DFT results

HSE06 predicts that Rb₁₆W₇O₂₉ in P1 has a calculated band gap of 2.7 eV.

r2SCAN+rVV10 gives Be₅Sb₂Te₄ in Pnma a calculated band gap of 0.6 eV.

r2SCANh predicts that Mg₁₃BeSn₁₃SiP₂₈ in C2 has a calculated band gap of 2.4 eV.

r2SCAN predicts that NaZn₂Ta₂F₁₅ in R3̄c has a calculated band gap of 5.5 eV.

HSEsol predicts that Ag₁₆PbCd₈Si₇Se₂₄S₈ in Cm has a calculated band gap of 1.1 eV.

HSEsol gives LiTaO₂ in P6₃/mmc a calculated band gap of 2.7 eV.

HSE06 predicts that ScAlTiO₅ in Pnma has a calculated band gap of 4.8 eV.

HSE06 gives Zn₂GaF₇ in P1̄ a calculated band gap of 6.6 eV.

G0W0 with spin-orbit coupling predicts that Li2BaGeS4 in I-42m has a calculated band gap of 4.1 eV. Experimentally, it has a band gap of 3.66 eV (powder).

r2SCANh gives Tb₄As₂Se₃ in Cm (remark: 4f levels left out) a calculated band gap of 0.8 eV.

GW (G0W0@r2SCAN) gives Mg₂SiS₄ in Fd3̄m a calculated band gap of 3.0 eV.

HSE06 predicts that MgGe₄Te₂ in R3̄m has a calculated band gap of 0.0 eV.

HSE06 predicts that Rb7LiPb8O12 in P1 has a calculated band gap of 2.6 eV.

HSE06 gives Ti₈Sn₁₅TeO₄₈ in P1 a calculated band gap of 2.8 eV.

HSE06 predicts that WO₃ in P3̄ has a calculated band gap of 3.4 eV. When WO3 (phase not stated) is measured, the band gap is 2.8 eV (orthorhombic).

r2SCAN gives Nd5NSe4 in C2/m (remark: 4f levels left out) a calculated band gap of 0.0 eV.

HSE06 predicts that VO₂F in Cc has a calculated band gap of 3.0 eV.

r2SCAN gives Ir₃₂ZnAl₃₁ in R3m a calculated band gap of 0.0 eV.

HSE06 gives RhNbO₄ in I4₁md a calculated band gap of 2.5 eV.

HSE06 gives La₂O₂(CN₂) in P3̄m1 a calculated band gap of 5.1 eV.

HSE06 predicts that SrLaAlHfO₆ in R3 has a calculated band gap of 6.1 eV.

HSE06 predicts that Tl₂InAlP₄ in I4̄ has a calculated band gap of 1.1 eV.

HSE06 predicts that orthorhombic BaSi2 in Pnma has a calculated band gap of 1.3 eV. Experiment gives BaSi2 (Pnma) a band gap of 1.3 eV.

HSE06 gives MgBeTe₂ in P4₁2₁2 a calculated band gap of 3.0 eV.